AgNO3 (space group R3m) was studied in PBE+D3(BJ), where its theoretical min. direct gap equals 2.194 eV.
Within PBE, MgLa2O4 (space group I4/mmm) (+0.8% biaxial strain in the (001) plane) is found to have a theoretical min. direct gap of 2.720 eV.
Measurements on unstrained InPS4 (I-4) find a band gap of 3.44 eV. Within r2SCAN, InPS4 (space group I-4, tetragonal) (-1.5% uniaxial strain parallel to [001]) is found to have a theoretical min. direct gap of 2.920 eV.
SrAgSF (space group P4/nmm) (-3.6% uniaxial strain along [001]) was studied in LDA, where its theoretical min. direct gap equals 1.136 eV.
Al2SeS (space group P3m1) (at 4.5 GPa) was studied in PBE0, where its theoretical min. direct gap equals 3.741 eV.
In the lab, unstrained BeO (P63mc) shows a band gap of 10.6 eV. Within GW (G0W0@PBE), zincblende BeO (+1.6% (111) biaxial strain, out-of-plane dimension fixed) is found to have a theoretical min. direct gap of 9.657 eV.
WHf2SiO8 (space group Pm, monoclinic) (under an applied pressure of 4.5 GPa) was studied in LAK, where its theoretical min. direct gap equals 0.468 eV.
Li2BiNbO6 (space group R3) (on the lattice of Li2TaNbO6) was studied in HSE06@PBE, where its theoretical min. direct gap equals 3.078 eV.
As measured, BaSnO3 (Pm-3m) has a smallest direct gap of 3.57 eV (cubic perovskite, single crystal, 300 K, STEM-EELS). Within HSE06@PBE, cubic BaSnO3 (space group Pm-3m) is found to have a theoretical min. direct gap of 2.943 eV.
Na2In2O3Se (space group Imm2, orthorhombic) (in the Na2Bi2O3Se lattice) was studied in mBJ, where its theoretical min. direct gap equals 1.287 eV.
Within LDA, ZrS2 (space group P42/nmc, tetragonal) is found to have a theoretical min. direct gap of 0.722 eV.
Pb3STe2 (space group I4/mmm, tetragonal) (+1.6% (001) biaxial strain, out-of-plane dimension fixed) was studied in HSE03, where its theoretical min. direct gap equals 0.740 eV.
Au2GaAlS4 (space group I-4, tetragonal) (under an applied pressure of 3 GPa) was studied in HSE06@PBE, where its theoretical min. direct gap equals 1.337 eV.
Within PBE, GeSi2O6 (space group C2, monoclinic) ([100], [010] shear strain component = +1.5%) is found to have a theoretical min. direct gap of 4.736 eV.
Within HSE06, K3NaTe2O6 (space group P-3, trigonal) (biaxial ε_∥ = -1.2%, (0001) plane) is found to have a theoretical min. direct gap of 5.073 eV.
HgZn3S4 (space group P3m1, trigonal) (+1.5% (0001) biaxial strain, out-of-plane dimension fixed) was studied in HSE06@PBE, where its theoretical min. direct gap equals 1.716 eV.
Within HSE06@PBE, Hf3ZrO8 (space group Pmm2, orthorhombic) (under an applied pressure of 6 GPa) is found to have a theoretical min. direct gap of 6.537 eV.
Within PBEsol, LaYAl2O6 (space group P4/mmm, tetragonal) (under an applied pressure of 1.5 GPa) is found to have a theoretical min. direct gap of 3.455 eV.
Within LAK, Ca2GeO4 (space group P63mc, hexagonal) is found to have a theoretical min. direct gap of 3.448 eV.
An ultrathin sheet of As4P3I3 (in-plane strain: +1%, biaxial) was studied in PBE, where its theoretical min. direct gap equals 0.407 eV.
Sr2HfGeO6 (space group Fm-3m, cubic) was studied in B3LYP, where its theoretical min. direct gap equals 6.787 eV.
As measured, unstrained Si3N4 (P31c) has an optical gap of 5.6 eV (powder, diffuse reflectance edge). Within RPBE, α-Si3N4 (biaxial ε_∥ = +0.8%, (10-10) plane) is found to have a theoretical min. direct gap of 4.747 eV.
Al4P3As (space group Cm) (+2.4% biaxial strain in the (001) plane) was studied in GW (G0W0@PBE), where its theoretical min. direct gap equals 2.266 eV.
In the lab, SiO2 (P42/mnm) shows an optical gap of 8.75 eV (single crystal, 290 K, optical absorption threshold). beta-quartz SiO2 was studied in PBE+D2, where its theoretical min. direct gap equals 5.764 eV.